K₂PdSe₁₀ (space group Pbam, no. 55)
functional: rev-vdW-DF2
lattice constant a: 8.265 Å
lattice constant b: 16.380 Å
lattice constant c: 11.040 Å

YAlO3 (space group Pnma)
functional: r2SCAN+D4
lattice constant a: 5.311 Å
lattice constant b: 7.361 Å
lattice constant c: 5.170 Å
measured: a = 3.68 Å (perovskite, cubic or pseudocubic cell, on the paper's own axes)

ZrSiS (space group P4/nmm, no. 129)
functional: r2SCAN0
lattice constant a: 3.546 Å
lattice constant c: 8.046 Å
measured: a = 3.544, c = 8.055 Å (tetragonal layered, powder XRD)

AlB2-type TiB2 (space group P6/mmm)
functional: r2SCANh
lattice constant a: 3.018 Å
lattice constant c: 3.214 Å
measured: a = 3.026, c = 3.213 Å (AlB2 type (C32), X-ray diffraction)